Calculated properties

Ga3AlMg4As4O4 in P1, no. 1; PBEsol; atomic volume: 16.7 Å^3/atom
PtLaAs in P-6m2, no. 187; PBEsol; atomic volume: 21.9 Å^3/atom
CaBe2As2 in P-3m1; r2SCAN; atomic volume: 17.7 Å^3/atom
Co2Si2Ge in P-3m1, no. 164; SevenNet-0 (machine-learned potential); atomic volume: 12.8 Å^3/atom
SnMoHf in I4/mmm, no. 139; BLYP; atomic volume: 22.2 Å^3/atom
MgHfFe4 in F-43m; HISS (remark: doubtful); atomic volume: 15.7 Å^3/atom
NbLiTe2 in P63/mmc, no. 194; r2SCAN; atomic volume: 23.0 Å^3/atom
Ga2Fr2As2O in C2/m, no. 12; PBEsol; atomic volume: 26.7 Å^3/atom
CrB-type vanadium monoboride, under uniaxial strain of -2.4% in the [010] direction; HISS; atomic volume: 8.5 Å^3/atom [experimental value: unstrained VB (Cmcm): volume 9.16 Å³/atom (295 K, diffraction)]
AgTiZr in P4/mmm, no. 123; HSE06; atomic volume: 19.2 Å^3/atom
ZnIr2Mo in P4/mmm, no. 123; HSE06; atomic volume: 14.1 Å^3/atom
TiHfCN in I41md, no. 109; r2SCAN; atomic volume: 11.0 Å^3/atom